| formula | space group | case | functional | remark | ionization potential [eV] | experiment |
|---|---|---|---|---|---|---|
| In2AlSb3 | I-4m2 | (100) surface, 4.5 Å film | PBEsol | - | 4.9 | - |
| tetragonal lithium gallium oxide | P4/mmm | (110) surface plane, 4.2 Å film | PBE+D3(BJ) | - | 5.9 | - |
| PbF2 | P212121 | (001) surface, 12.1 Å film | HSEsol | - | 7.4 | - |
| In2NP | P3m1 | (11-20) surface, 3.9 Å film | PW91 | - | 5.4 | - |
| rutile (titania) | - | (100) surface plane, 6.9 Å film | PBEsol | - | 7.8 | TiO2 (P42/mnm): ionisation energy = 8 eV ((110) face) |
| orthorhombic barium iodide | - | (010) surface plane, 8.2 Å film | HSE06@PBE | - | 7.3 | - |
| trigonal SnSi5C6 | P31m | (10-10) surface plane, 4.8 Å film | LDA | - | 5.4 | - |
| cubic diamond (carbon) | - | (111) surface plane, 14.4 Å film, hydrogen-capped | PBEsol | - | 3.5 | - |
| HfZr3S2Se4Te2 | - | 2D slab | r²SCAN+rVV10 | - | 5.4 | - |
| Pb2Ge2SSe2Te | - | 2D slab | HSE06@PBE | doubtful | 4.6 | - |
| gallium(III) nitride | - | film with its surfaces parallel to the (110) planes, about 10 Å thick, with Sc for the outermost Ga | PBEsol | - | 3.2 | - |
| Ga2Al2P3Cl3 | - | film with its surfaces parallel to the (100) planes, about 10 Å thick (on the ordered crystal's own axes), with Sb for the outermost P | HSE06@PBE | - | 5.4 | - |
| cubic mercuric telluride | F-43m | (110) surface plane, 13.8 Å film | PBE | - | 4.5 | HgTe (F-43m): ionisation energy = 5.5 eV (photoelectric threshold) |
| monoclinic ordered GeS0.2Te0.8 | Cm | (010) surface plane, 6.1 Å film | r2SCAN | - | 4.8 | - |
| rhombohedral GeSb2STe3 | R3m | 2D slab, 1 layer | HSE06 | doubtful | 4.7 | - |
| monoclinic GeSi2N4 | P21/m | (010) surface plane, 4.4 Å film | PBE | - | 5.9 | - |
| 3C-silicon carbide | F-43m | (110) surface plane, 10.8 Å film, hydrogen-capped | HSE06@PBE | - | 5.7 | - |
| cubic CoSe2 | Pa-3 | (001) surface, 5.8 Å film | PBEsol | - | 4.9 | - |
| rock-salt CsCl | Fm-3m | (001) surface, 13.8 Å film | LDA | - | 5.9 | CsCl (Pm-3m): ionisation energy = 7.71 eV (photoelectric threshold) |
| orthorhombic ordered Sn0.5Ge0.5O2 | Cmmm | (010) surface plane, 9.8 Å film | LAK | - | 7.5 | - |
| orthorhombic ScInAlN3 | Imm2 | (010) surface plane, 4.5 Å film | PBEsol | - | 4.4 | - |
| orthorhombic HfSnS4 | Imma | (110) surface plane, 7.7 Å film | optB88-vdW | - | 6.4 | - |
| tetragonal Pb3S2Se | I4/mmm | (110) surface plane, 6.0 Å film | LAK | - | 4.4 | - |
| orthorhombic ordered Sc0.6Al0.4N | Immm | (010) surface plane, 6.6 Å film | PBE | - | 3.9 | - |